DFT results

| formula | symmetry | case | experiment | method | calculated energy band gap [eV] |
|---|---|---|---|---|---|
| InLiO | P4/mmm, tetragonal | -0.8% biaxial strain in the (110) plane | - | GGA-PBE | 0.00 |
| MoO3 | Ama2, orthorhombic | - | MoO3 (orthorhombic alpha-MoO3, Pnma): band gap = 3.2 eV | r2SCANh | 3.29 |
| AlBP2 | C2/m, monoclinic | at 2 GPa | - | rev-vdW-DF2 | 0.00 |
| Br2N2VY | R3m, rhombohedral | at 1.5 GPa | - | GGA-PBE | 0.89 |
| ordered SnS1.25Te0.75 | Cm, monoclinic | - | - | AM05 | 0.00 |
| Br6NbTi | Fm-3m, cubic | at 1 GPa | - | LDA | 0.00 |
| O6Pb2SnTi | P4/mmm, tetragonal | - | - | HSE06 | 3.04 |
| Rb2Ca2AsSb | P4mm | +1.5% biaxial strain in the (001) plane, other dimensions held | - | r²SCAN | 1.92 |